With PBE, we obtain for a neutral tellurium monovacancy in Cd2TeSe in P-4m2 (relative to the pure elements, supercell of 32 atoms) an energy of formation of 2.21 eV.
With r2SCAN, we obtain for fcc LaH3 a formation energy from the elements of -0.68 eV/atom.
With r2SCAN+rVV10, we obtain for a sheet of MnPSe3 in R-3 (1 layer) (remark: not the ground state) a magnetic moment per atom of 1.00 μB per atom.
With SCAN, we obtain for La8Sn5Pb in I-4 a D(E) averaged from about 0.4 eV below to about 0.4 eV above E_F of 0.551 states/eV per atom.
Calculations on a neutral titanium monovacancy in TiO2 in C222_1 (supercell of 36 atoms, under oxygen-rich conditions) with PBE yield an energy of formation of 5.64 eV.
With PW91, we obtain for a (110) slab of CoTi (about 8 Å thick, with gallium in place of the outermost titanium) a WF of 4.63 eV.
With PBE, we obtain for the HfZr2MoC4 (010) surface in Cm (t_film = 8.1 Å) a D(E) averaged from about 0.2 eV below to about 0.2 eV above E_F of 0.345 states/eV per atom.
With r2SCAN, we obtain for CoRuNi3Si10 in Imm2 a D(E) averaged from about 0.4 eV below to about 0.4 eV above E_F of 0.206 states/eV per atom and an energy of mixing ΔE_mix (reference states: Co2Ni3Si10 and Ru2Ni3Si10, both in space group Immm) of 0.464 meV/atom.
With PBE+U, we obtain for the (100) surface of YVO4 in I41/amd (10.7 Å film) (remark: doubtful: it includes the strain energy of another functional's geometry) a surface energy σ of 0.50 J m-2.
Experiment gives CuInS2 (I-42d) an ionisation energy of 5.05 eV. Calculations on the chalcopyrite CuInS2 (110) surface (t_film = 7.9 Å) with PBEsol+D3 yield an IP of 5.15 eV.
Calculations on the AgCuIn4 (100) surface in I422 (t_film = 6.8 Å) with PBEsol yield a D(E) averaged from about 0.2 eV below to about 0.2 eV above E_F of 0.419 states/eV per atom.
Calculations on a substitutional magnesium impurity at the copper site in delafossite CuInO2 (substitution level 1/7) with PET-MAD-S 1.6 (machine-learned potential) yield an energy of substitution of -1.88 eV.
In experiments on bulk TlInS2 (monoclinic layered, C2/c), the band gap is 2.23 eV (300 K, optical measurements). Calculations on the (100) surface of TlSe-type TlInS2 in I4/mcm (7.7 Å film) with r2SCAN yield a calculated electronic band gap of 1.70 eV.
With r2SCAN, we obtain for a neutral hafnium monovacancy in Hf2ZrTiO8 in I-42m (relative to the pure elements, supercell of 24 atoms) an energy of formation of 16.61 eV.
Calculations on the Ni2GeSi (110) surface in Pmm2 (t_film = 9.0 Å) with PBEsol yield a surface energy σ of 0.98 J m-2.
Calculations on the BaCd2P2 (11-20) surface in P-3m1 (t_film = 6.7 Å) with PBE yield a surface energy σ of 0.58 J m-2.
With PBEsol, we obtain for the In3AsSb2 (11-20) surface in P3m1 (t_film = 4.5 Å) an IP of 4.91 eV.
With PBEsol, we obtain for the Bi3SbS3Te3 (010) surface in Cm (t_film = 6.3 Å) an average nearest-neighbor distance ⟨d_NN⟩ of 2.651 Å, a z_max − z_min of the slab's atomic positions of 5.672 Å and a shortest interatomic distance d_min of 2.378 Å.
Calculations on Hf2Ru2AsP in P-6 with LDA yield a D(E) averaged from about 0.4 eV below to about 0.4 eV above E_F of 0.472 states/eV per atom.
Calculations on the GeSiC (11-20) surface in P3m1 (t_film = 9.9 Å) with PET-OMat-S (machine-learned potential) yield a surface energy σ of 0.83 J m-2.
Calculations on an atomically thin sheet of In2TeSe in P6_3mc (2-layer slab) with LDA yield a directional harmonic mean hole mass ⟨1/m_h*⟩⁻¹ of 1.929 mₑ.
Calculations on Si substituting for As in CuAu-ordered GaAlAs2 in P-4m2 (1 in 16) with LDA yield a lattice constant a of 3.974 Å, a c-axis lattice parameter of 5.612 Å, an average distance from the impurity site to the 4 nearest atoms of 2.384 Å and a lattice volume change on a per-atom basis of -0.006 %.
Calculations on the HfSi (10-10) surface in P6_3/mmc (t_film = 12.9 Å) with PBEsol (remark: doubtful: it includes the strain energy of another functional's geometry) yield a surface energy σ of 1.50 J m-2.
Experiment gives undoped BaTiO3 (tetragonal, P4mm) a band gap of 3.26 eV (298 K). Calculations on a substitutional nickel impurity at the titanium site in orthorhombic perovskite BaTiO3 (25% Ni substitution) with PBE yield a calculated maximum gap around the Fermi energy of 1.392 eV and a calculated highest occupied to lowest unoccupied eigenvalue gap of 0.454 eV.
With PBEsol, we obtain for the CoPd (11-20) surface in R-3m (t_film = 6.6 Å) a D(E) averaged from about 0.2 eV below to about 0.2 eV above E_F of 1.270 states/eV per atom and a largest on-site spin moment of 2.038 μB.
Calculations on a substitutional bismuth impurity at the tin site (next to 4 Ge) in Sn2GeSi in P3m1 (substitution level 1/16) with PBEsol yield a D(E) averaged from about 0.4 eV below to about 0.4 eV above E_F of 0.206 states/eV per atom.
With PBE, we obtain for MoSeTe in P6_3mc a conduction-band effective mass of 0.49 mₑ.
Calculations on a sheet of NiIBr in R3m (4 layers) with rev-vdW-DF2 yield a magnetic moment per atom of 0.66 μB per atom.
With PBEsol, we obtain for FeSbAs in Pmn2_1 a lattice constant a of 3.004 Å, a lattice constant b of 5.493 Å, a c-axis lattice parameter of 6.180 Å, a ρ_calc of 8.225 g/cc, an average nearest-neighbor distance ⟨d_NN⟩ of 2.400 Å and a shortest interatomic distance d_min of 2.343 Å.
Calculations on an atomically thin sheet of BiSbSe3 in R3m (3-layer slab) with SevenNet-0+D3(BJ) (machine-learned potential) yield an energy of cleavage of 0.41 J m-2.
In experiments on NaTaO3 (perovskite), the band gap is 4.0 eV (undoped photocatalyst). With PBE0@PBE, we obtain for the NaTaO3 (11-20) surface in R3c (t_film = 5.5 Å) a calculated electronic band gap of 6.36 eV.
With PBE, we obtain for TaNbN2 in Pmm2 (under -1% of biaxial strain in the (010) plane ({11-20} on the underlying hexagonal axes)) a lattice constant a of 2.862 Å, a lattice constant b of 2.974 Å and a c-axis lattice parameter of 5.069 Å.